Calculated properties

In experiments on SrCd (Pm-3m), the volume is 32.07 Å³/atom (diffraction). With DFT (PBEsol), we obtain for CsCl-type SrCd an atomic volume of 31 Å³ per atom.

Calculations on VReS2Se2 (P3m1, trigonal) with PBE+D3(BJ) yield an atomic volume of 18 Å³ per atom.

With revPBE, we obtain for Y3GaC (Pm-3m, cubic) an atomic volume of 23 Å³ per atom.

With DFT (PBEsol), we obtain for In6GaP5As2 (I4mm) (+1.6% biaxial strain in the (001) plane) an atomic volume of 21 Å³ per atom.

Experiment gives Rh3Se8 (R-3) a volume of 19.29 Å³/atom (diffraction). With MACE-MPA-0 (machine-learned potential), we obtain for Rh3Se8 (R-3) an atomic volume of 20 Å³ per atom.

In the lab, unstrained ScB2 (P6/mmm) shows a volume of 10.08 Å³/atom (diffraction). With DFT (PBEsol), we obtain for AlB2-type scandium diboride (-1% uniaxial deformation along [1-100]) an atomic volume of 10 Å³ per atom.

With PET-MAD-S 1.6 (machine-learned potential), we obtain for YW6P4Cl4 (P-1, triclinic) (-0.8% uniaxial deformation along [010]) an atomic volume of 19 Å³ per atom.

With DFT (LDA), we obtain for LiFeS2 (P-3m1, trigonal) an atomic volume of 13 Å³ per atom.

In experiments on unstrained HfO2 (P21/c), the volume is 11.53 Å³/atom (diffraction). With DFT (r2SCAN), we obtain for anatase HfO2 (I41/amd) (-0.5% biaxial strain in the (001) plane) an atomic volume of 14 Å³ per atom.

With DFT (PBEsol), we obtain for Zn5SSe4 (R3m, rhombohedral) (+1% (0001) biaxial strain) an atomic volume of 22 Å³ per atom.

Calculations on V6Mn2Fe9B5 (Cm, monoclinic) with DFT (PBE) yield an atomic volume of 10 Å³ per atom.

In the lab, unstrained GaP (F-43m) shows a volume of 20.24 Å³/atom (diffraction). Calculations on gallium phosphide (GaP) (-2% (001) biaxial strain) with GFN1-xTB (tight binding) yield an atomic volume of 22 Å³ per atom.